compound, symmetry, case, experiment, method, remark, result
BeZn2Te3, Cmc21, -, -, DFT-r2SCAN, -, average volume per atom 26.4 Å^3/atom
PbCd3S4, I-42m, -, -, DFT-r2SCAN, -, average volume per atom 27.7 Å^3/atom
GaAl2Sb3, Pmn21, -, -, DFT-PBEsol, -, ΔH_f -0.12 eV/atom
CsLaTe2, R3m, -, -, DFT-PBEsol, -, bulk modulus 26 GPa
La2NCl, R-3m, -, -, DFT-r2SCAN, -, bulk resistivity at room temperature 38.1 micro-ohm cm
CsAgTe, P4/nmm, -, -, DFT-PBEsol, without LO-TO splitting, highest-frequency Γ mode without LO–TO splitting 113 cm-1
BaTeSe2, P4mm, -2% (001) biaxial strain, -, HSE03, -, computed VBM–CBM gap 0.00 eV
Pb2CaSbBr2Cl, P4/mmm, -, -, DFT (LDA), -, average volume per atom 31.8 Å^3/atom
SrCo3Ga2, P6/mmm, -, -, AM05, -, ΔH_f -0.13 eV/atom
Cd2Zn3S2Te3, R3m, -, -, DFT-PBEsol, -, "lowest zone-center optical phonon frequency (negative if imaginary) 24.48 cm-1; lattice thermal conductivity (κ_xx + κ_yy + κ_zz)/3 at 300 K 2.784 W/(m·K); lattice thermal conductivity perpendicular to the c axis at 300 K 3.142 W/(m·K); κ_l,avg (300 K, no isotope scattering) 2.825 W/(m·K)"
LaCo2B2, I4/mmm, at 3 GPa, "LaCo2B2 (I4/mmm) at ambient pressure: resistivity = 70 μΩ cm (polycrystal, 300 K, DC four-probe)", DFT-r2SCAN, -, bulk resistivity at room temperature 21.7 micro-ohm cm
A-La2O3, -, -, formation enthalpy = -1795 kJ/mol, DFT (LDA), -, ΔH_f -3.72 eV/atom
InAl3PSb3, Pmm2, -, -, PET-OMat-S (machine-learned potential), -, lowest zone-center optical phonon frequency (negative if imaginary) 42.69 cm-1
PtSi, Pm-3m, in the RuSi lattice, -, LAK, -, mean density of states in a window of roughly ±0.2 eV centred on E_F 0.237 states/eV per atom; Fermi velocity averaged over the Fermi surface 11.94 10⁵ m/s
Ti3CN2, P-3m1, -, -, DFT-r2SCAN, -, phonon-induced electrical resistivity parallel to the basal plane at 300 K 17.76 micro-ohm cm; phonon-limited resistivity along the c axis at 300 K 16.31 micro-ohm cm; λ_e-ph 0.609; electronic mean free path ℓ at 300 K 4.708 nm
Zr2CuH2, I4/mmm, in the Zr2PdH2 lattice, -, DFT (LDA), -, mean density of states in a window of roughly ±0.2 eV centred on E_F 0.714 states/eV per atom
RbLi2Sb, R-3m, -, -, DFT-HSE06, -, electron effective mass m* 0.23 m_0
Ru2IrNi2Al5, P4mm, -1.5% axial strain in the [100] direction, -, DFT-PBEsol, -, λ_e-ph 0.256; electronic mean free path ℓ at 300 K 11.91 nm
zircon-type LuPO4, I41/amd, -, "volume = 11.44 Å³/atom (298 K, diffraction)", DFT-PBEsol, -, average volume per atom 11.5 Å^3/atom
Cu3AuZn4, P4/mmm, in the Pt3AuZn4 lattice, -, HISS+SOC, -, mean density of states in a window of roughly ±0.2 eV centred on E_F 0.234 states/eV per atom
ZrV2GaN, Cmcm, -, -, DFT-PBEsol, -, bulk modulus 165 GPa
Rb2PbCl6, Fm-3m, -, volume = 29.43 Å³/atom (diffraction), MS-B86bl, -, average volume per atom 35.9 Å^3/atom
CsGeO6I, P312, -, -, PBEsol+D3, -, electron effective mass m* 0.64 m_0
Ti3Ni2Ga, P4/mmm, -, -, DFT (LDA), -, mean density of states in a window of roughly ±0.2 eV centred on E_F 1.046 states/eV per atom